1. intermetallic TiFe₂Co₂Ni in P4/nmm: r2SCAN B_0 180 GPa
2. Fe₃GaB (iron gallium boride) in C2/m: r2SCAN B_0 164 GPa
3. AsS3 in I213: r2SCAN+rVV10 B_0 18 GPa
4. AlFeO₁₁Si₄ in P1: r2SCAN+U B_0 48 GPa
5. S₅Si₂Sn in P4₁2₁2: r2SCAN+rVV10 B_0 32 GPa
6. O₂Te in Pbcn: r2SCAN+rVV10 B_0 35 GPa [measured: O2Te (paratellurite, P41212): bulk modulus 43.7 GPa (298 K, adiabatic)]
7. AlC₂NSi₂ in Cmc2₁: r2SCAN B_0 221 GPa
8. zinc-blende BeS: r2SCAN B_0 97 GPa [measured: bulk modulus 105 GPa]
9. Pt₂Sc₂O₇ (platinum scandium oxide) in Fd-3m: r2SCAN B_0 226 GPa
10. Lu₆Bi₉MgTe₂₄ (lutetium bismuth magnesium telluride) in R3m: r2SCAN+rVV10 B_0 28 GPa
11. chalcopyrite CuGaS₂: r2SCAN+rVV10 B_0 89 GPa [measured: bulk modulus 97 GPa]
12. YBi4Te2 in R-3m: r2SCAN+D4 B_0 35 GPa
13. TiVC₂ (titanium vanadium carbide) in Fd-3m: r2SCAN B_0 293 GPa
14. Nb3C2 in Fddd: r2SCAN B_0 236 GPa
15. BiC₈Hf₄Sc₆ in P2/m: r2SCAN B_0 142 GPa
16. intermetallic TaZnGaAl in Pmmm: r2SCAN B_0 141 GPa